Calculated properties

[DFT-r2SCAN] ScTiAu₂ (#25), 3:3 superlattice: calculated band gap = 0.00 eV
[DFT-PBEsol] WCo5 (Cmmm): density of states within about 0.4 eV of the Fermi energy = 1.268 states/eV per atom, spin polarization around the Fermi energy = -21.55 %
[rMS-RPBEl] V₂CoIrNi₂Si₆ (#6), 1:1 superlattice: calculated band gap = 0.21 eV
[DFT (LDA)] chromium monocarbide (#194): density of states within about 0.4 eV of the Fermi energy = 0.568 states/eV per atom
[DFT-r2SCAN] HfZrGe₂ (#26), 2:2 superlattice: mean interatomic distance between zirconium and its 7 nearest neighbouring atoms = 2.818 angstrom
[PET-OMat-S (machine-learned potential)] WIr₄ (#87): E_form = -0.19 eV atom⁻¹
[DFT-r2SCAN] HfZr₃Ti₃In (#156), 2:2 superlattice: mass per unit volume = 7.132 g/cm^3, mean nearest-neighbor separation = 2.990 angstrom, a-axis length = 6.200 angstrom, cell length c = 9.940 angstrom, mean interatomic distance between zirconium and its 12 nearest neighbouring atoms = 3.118 angstrom, mean interatomic distance between titanium and its 12 nearest neighbouring atoms = 3.045 angstrom
[rev-vdW-DF2] PdGa (#221): E_form = -0.55 eV atom⁻¹; vs observed: PdGa (P213): formation enthalpy = -0.7421 eV/atom (powder, direct synthesis calorimetry)
[DFT-HSE06] Hf₂Sn (#139): E_form = -0.36 eV atom⁻¹
[MACE-MPA-0 (machine-learned potential)] FeCo2Pt2Pd3 (I4mm), 1 + 1 superlattice: Debye temperature from elastic constants = 343.1 K
[HSE06+BSE] Ca₂GeSiN₄ (#82): refractive index n at 589 nm with electron-hole interaction = 2.359
[DFT-HSE06] LaVN₂ (#123): mean atomic volume = 13.4 Å³ per atom